Within PET-MAD-S 1.6 (machine-learned potential), hexagonal MoZr$_2$N (P6$_3$/mmc) is found to have a lowest optical phonon at the zone centre (negative if imaginary) of -66.39 cm⁻¹.

Within rSCAN, perovskite cesium cadmium fluoride (-1% biaxial strain in the (001) plane) is found to have a volume of 17.5 Å³ per atom.

trigonal ordered Mg$_{0.5}$Zn$_{0.5}$O (P3m1) (+4.5% uniaxial strain along [0001], other dimensions held) was studied in PBEsol+D3, where its electron effective mass equals 0.24 electron masses.

Within PBEsol, trigonal CdBeSSe (P3m1) (-2.4% biaxial strain in the (0001) plane) (remark: without LO-TO splitting) is found to have a highest zone-center phonon of 519 cm⁻¹.

cubic rubidium (Im$\bar{3}$m) was studied in r2SCAN, where its electron-phonon coupling constant λ equals 0.097 and its electrons' mean free path at 300 K equals 53.44 nm.

Within PBEsol, YSc2InN4 (Cmmm) is found to have a bulk modulus of 191 GPa.

trigonal AlBaSiH (P3m1) (-2.4% uniaxial strain along [0001]) was studied in PBEsol, where its bulk modulus equals 56 GPa.

Within SevenNet-l3i5 (machine-learned potential), hexagonal Al$_3$Ir (P6$_3$/mmc) (-3% biaxial strain in the (0001) plane) is found to have a volume of 15.2 Å³ per atom.

cubic strontium fluoride was studied in WC, where its electron effective mass equals 0.51 electron masses.

tetragonal TaGe$_3$ (I4/mmm) was studied in PBEsol, where its density of states within about 0.2 eV of the Fermi level equals 0.686 states/eV per atom, its mean Fermi velocity equals 5.545 10⁵ m/s, its Drude plasma energy (mean over directions) equals 6.675 eV, its Drude plasma energy (in the basal plane) equals 6.209 eV, its Drude plasma energy (along c) equals 7.520 eV and its resistivity times mean free path, ρλ (mean over directions) equals 7.345 10⁻¹⁶ Ω m².

3C-silicon carbide (F$\bar{4}$3m) (+2% uniaxial strain along [001]) was studied in PBEsol on HSE06 bands + SOC, where its electron mobility at 300 K (mean over directions) equals 2269 cm²/(V s), its electron mobility at 300 K (along the stress) equals 2941 cm²/(V s), its electron mobility at 300 K (across the stress, on average) equals 1933 cm²/(V s), its hole mobility at 300 K (mean over directions) equals 270.3 cm²/(V s), its hole mobility at 300 K (along the stress) equals 237.8 cm²/(V s) and its hole mobility at 300 K (across the stress, on average) equals 286.5 cm²/(V s). As measured, unstrained SiC (3C, F-43m) has an electron mobility of 1000 cm²/(V s) (low field). As measured, unstrained SiC (β (cubic), F-43m) has a hole mobility of 50 cm²/(V s).

Within PW91, hexagonal lanthanum oxysulfide (+4.5% biaxial strain in the (0001) plane, other dimensions held) is found to have an electron effective mass of 1.02 electron masses.

Within PBEsol, trigonal lead metaantimonate (P$\bar{3}$1m) (remark: doubtful) is found to have a mean lattice thermal conductivity at 300 K of 5.445 W/(m K), a lattice thermal conductivity across the c axis at 300 K of 6.886 W/(m K), a lattice thermal conductivity along the c axis at 300 K of 2.564 W/(m K) and a mean lattice thermal conductivity at 300 K with a single isotope of each element of 5.470 W/(m K).

HfZrN2 (P-6m2) was studied in PBE, where its elastic constant C33 equals 528.9 GPa, its elastic constant C44 equals 111.3 GPa, its Poisson's ratio (Hill average) equals 0.252, its longitudinal speed of sound in a polycrystal equals 6.625 km/s, its transverse speed of sound in a polycrystal equals 3.816 km/s and its elastic Debye temperature equals 552.0 K.

CsCl-type ZnY was studied in PET-OMAD-S (machine-learned potential), where its shear modulus (Hill average) equals 30.30 GPa, its Young's modulus (Hill average) equals 77.68 GPa, its elastic constant C11 equals 83.12 GPa, its elastic constant C12 equals 47.38 GPa, its elastic constant C44 equals 43.16 GPa and its Poisson's ratio (Hill average) equals 0.282. Experimentally, ZnY (Pm-3m) has a C11 of 94 GPa, a C12 of 46.5 GPa (single crystal, single-crystal measurement) and a C44 of 47.3 GPa (single crystal, single-crystal measurement).

Within PBEsol, orthorhombic Cu$_3$Al (Pmmm) is found to have a density of 7.500 g/cm³, a mean distance to the nearest neighbour of 2.531 Å, a lattice constant a of 2.709 Å, a lattice constant b of 3.406 Å, a lattice constant c of 5.222 Å and a mean distance from the Al site to its 12 nearest neighbours of 2.588 Å.

hexagonal VTaN$_2$ (P$\bar{6}$m2) was studied in optB86b-vdW, where its theoretical band gap equals 0.00 eV.

Within PBEsol, chalcopyrite copper gallium telluride (I$\bar{4}$2d) is found to have a hole mass (harmonic mean over directions) of 0.092 m_e, a shear modulus (Hill average) of 26.59 GPa, a Young's modulus (Hill average) of 68.88 GPa, an elastic constant C11 of 79.32 GPa and an elastic constant C12 of 45.02 GPa. In the lab, it shows a Young's modulus of 60.4 GPa (chalcopyrite, ultrasound). In the lab, CuGaTe2 (I-42d) shows a hole mass of 0.65 m_e (powder, doped, 300 K, density-of-states mass from measured Seebeck and Hall data).

Within PBE, B2 RuTi (Pm$\bar{3}$m) is found to have a volume of 14.6 Å³ per atom. In experiments on it, the volume is 14.42 Å³/atom (diffraction).

hexagonal ordered Mo$_{0.5}$W$_{0.5}$C (P$\bar{6}$m2) was studied in PBEsol, where its resistivity from phonons at 300 K (in the basal plane) equals 8.739 μΩ cm, its resistivity from phonons at 300 K (along c) equals 12.08 μΩ cm, its electron-phonon coupling constant λ equals 0.166 and its electrons' mean free path at 300 K equals 23.36 nm.

Within PBEsol, CsCl-type cobalt aluminide (+2.25% biaxial strain in the (111) plane, other dimensions held) is found to have a phonon-limited resistivity at 300 K of 4.4 μΩ cm. In the lab, unstrained CoAl (Pm-3m) shows a resistivity of 16.6 μΩ cm.

Within PET-OMAD-S (machine-learned potential), cubic ordered Sr$_{0.75}$Ca$_{0.25}$O (Pm$\bar{3}$m) is found to have a volume of 16.1 Å³ per atom.

hexagonal tantalum diboride (+1.8% shear strain between [1-100] and [0001]) was studied in r2SCAN, where its density of states within about 0.2 eV of the Fermi level equals 0.317 states/eV per atom, its mean Fermi velocity equals 9.074 10⁵ m/s, its Drude plasma energy (mean over directions) equals 9.279 eV, its resistivity times mean free path, ρλ (mean over directions) equals 5.781 10⁻¹⁶ Ω m², its energy relative to the unstrained cell equals 2.124 meV/atom and its shear stress equals 4.076 GPa.

Within PBEsol+D3, zinc oxide (+2% uniaxial strain along [0001], other dimensions held) is found to have an energy relative to the unstrained cell of 2.898 meV/atom and a uniaxial stress, positive in tension of 3.716 GPa.